- cobalt (Co) [Im-3m]: MEAM (force field) total energy relative to the hexagonal close-packed (A3) phase 47.30 meV per atom
- InBP2 [R3]: PBE+D3(BJ) theoretical density 3.971 g/cc, mean nearest-neighbour distance 2.048 angstrom, cell length a 6.226 angstrom, c-axis lattice parameter 21.03 angstrom, average P-site bond length (first coordination sphere) 1.916 angstrom
- In3NP2 [Pm]: r2SCAN meta-GGA distance from indium to the closest atom in its first coordination shell 2.187 angstrom, largest In–ligand distance in the first coordination shell 2.602 angstrom
- yttrium tantalate (YTaO4) [P-4m2]: DFT (PBE) ΔEf -3.03 eV per atom [observed: YTaO4 (M' monoclinic, P2/c): formation enthalpy = -2067 kJ/mol (powder, 298 K, oxide melt solution calorimetry with literature oxide enthalpies)]
- ScAl3B2N6 [P3m1], at 16 GPa: SevenNet-l3i5 (machine-learned potential) V/N 9.1 Å^3/atom
- Re4S5Se3 [Pm]: optB88-vdW V/N 19.3 Å^3/atom
- AgTaS3 [R3c]: r2SCAN meta-GGA (remark: doubtful) orientationally averaged electronic relative permittivity εr,∞ 12.71, isotropically averaged refractive index n(λ → ∞) 3.565
- Ba3VO4F [I4/mcm]: r2SCAN meta-GGA total magnetic moment per atom 0.22 μ_B/atom